Task: estimate the HSE06 result for InGa3P2As2 (space group R3m) (+2.25% shear strain between [0001] and [1-100]).
Answer: lowest optical-branch frequency at the BZ center (negative for an imaginary mode) 45.68 1/cm

Task: estimate the PBEsol result for NbAu3 (space group P4/mmm).
Answer: D(E) averaged from about 0.2 eV below to about 0.2 eV above EF 0.554 states/eV per atom, ⟨vF⟩ 6.212 10⁵ m/s, G_VRH 48.31 GPa, isotropic Young's modulus in the Voigt–Reuss–Hill (VRH) scheme 133.3 GPa, elastic stiffness coefficient c11 236.3 GPa and elastic stiffness coefficient c12 145.2 GPa

Q: What does rev-vdW-DF2 give for Hf2TiRh9 (space group P-3m1)?
A: The D(E) averaged from about 0.4 eV below to about 0.4 eV above EF is 0.907 states/eV per atom.

Task: estimate the HSE06 result for CoNi2Si6 (space group P-3m1).
Answer: computed band gap 0.00 eV

Q: What does PET-OMAD-S (machine-learned potential) give for ordered Ta0.5Nb2.5In (space group I4/mmm)?
A: The elastic stiffness coefficient c44 is 71.65 GPa, the VRH Poisson's ratio is 0.325, the longitudinal sound velocity vl (polycrystalline) is 4.712 km s⁻¹, the vt (polycrystal) is 2.402 km s⁻¹ and the elastic-constant Debye temperature TD is 303.5 K.

Q: What does PBEsol give for NiAl4Si (space group P4/mmm)?
A: The computed band gap is 0.00 eV.

Task: estimate the r2SCAN result for LiCuSc2Se4 (space group I-42m) (+3.6% shear strain between [100] and [001]).
Answer: static dielectric constant κ 9.0

Task: estimate the r2SCAN result for TiCuGe (space group P4/nmm).
Answer: resistivity ρ at 300 K 14.7 micro-ohm cm

Q: What does r²SCAN+SOC give for OII-hafnia (-2.4% biaxial strain in the (001) plane)?
A: The cell volume per atom is 9.6 A^3/atom.
Measurements on unstrained HfO2 (P21/c) find a volume of 11.53 Å³/atom (diffraction).

Q: What does HSE06 give for K2PdS2 (space group Cmc21)?
A: The computed band gap is 2.30 eV.

Task: estimate the r²SCAN-L result for MnInAl2 (space group I4/mmm).
Answer: cell volume per atom 16.0 A^3/atom

Task: estimate the PBEsol result for B2PAs (space group P-4m2) (+1.5% biaxial strain in the (100) plane).
Answer: lowest optical-branch frequency at the BZ center (negative for an imaginary mode) 245.9 1/cm

Q: What does SevenNet-0 (machine-learned potential) give for LiTi2IO6 (space group R3)?
A: The lowest optical-branch frequency at the BZ center (negative for an imaginary mode) is -40.16 1/cm.

Task: estimate the PET-OMat-S (machine-learned potential) result for epsilon-FeSi-type nickel monosilicide (-1.2% uniaxial strain along [111]).
Answer: E_strain 0.720 meV/atom and applied uniaxial stress (σ > 0 for tension) -1.674 GPa

Task: estimate the r2SCAN result for ZnCd3SSeTe2 (space group Cm).
Answer: cell volume per atom 29.3 A^3/atom

Q: What does WC give for Pd3In (space group Pm-3m) (+0.8% uniaxial strain along [110])?
A: The lowest optical-branch frequency at the BZ center (negative for an imaginary mode) is 117.2 1/cm.